crystal; symmetry; system; method; result; expt.
L12-ordered Fe₃Pt; -; Sb(Pt), 1 out of 8; DFT-PBEsol; "lattice constant a 3.676 Å; mean distance from the doped site to its 12 nearest neighbours 2.630 Å; change in volume per atom 0.204 %"; -
TaW4S8Se2; P1; P substituting for Se (site 2 of 2), 1 in 4; r2SCAN+D3(BJ); "lattice constant a 3.232 Å; lattice constant b 6.386 Å; lattice constant c 14.11 Å; mean distance from the doped site to its 3 nearest neighbours 2.393 Å; change in volume per atom -1.429 %"; -
Sc₂InN₃; P4/nmm, tetragonal; Si(N) (next to 1 In and 5 Sc), x_Si = 16.7%; DFT-PBEsol; "lattice constant a 3.157 Å; lattice constant c 16.36 Å; mean distance from the doped site to its 6 nearest neighbours 2.779 Å; change in volume per atom 16.47 %"; -
9R perovskite barium metasilicate; -; -; DFT (r2SCAN); "lattice constant a 5.551 Å; lattice constant c 19.98 Å; density 5.983 g/cm³; mean distance to the nearest neighbour 2.009 Å; mean distance from Si to its 6 nearest neighbours 1.826 Å"; BaSiO3 (P212121): density = 4.4 g/cm³ (given as specific gravity)
SrLaRh₂N₂; P4̄m2, tetragonal; -; DFT (r2SCAN); "lattice constant a 3.796 Å; lattice constant c 7.612 Å"; -
GeSi5C5Sn; P2; P substituting for Si (next to 4 C), 1 in 10; DFT (r2SCAN); "lattice constant a 4.690 Å; lattice constant b 4.681 Å; lattice constant c 7.254 Å; mean distance from the doped site to its 4 nearest neighbours 1.843 Å; change in volume per atom -0.849 %"; -
Tl2CdGeSe4; I-42m; -; DFT (r2SCAN); "lattice constant a 8.107 Å; lattice constant c 6.788 Å"; a = 8.014, c = 6.723 Å (powder X-ray diffraction)
Al₇P₅As₂; R3m, rhombohedral; Ge(As) (site 1 of 2), 1 out of 8; DFT (r2SCAN); "lattice constant a 3.909 Å; lattice constant c 67.39 Å; mean distance from the doped site to its 4 nearest neighbours 2.450 Å; change in volume per atom 0.152 %"; -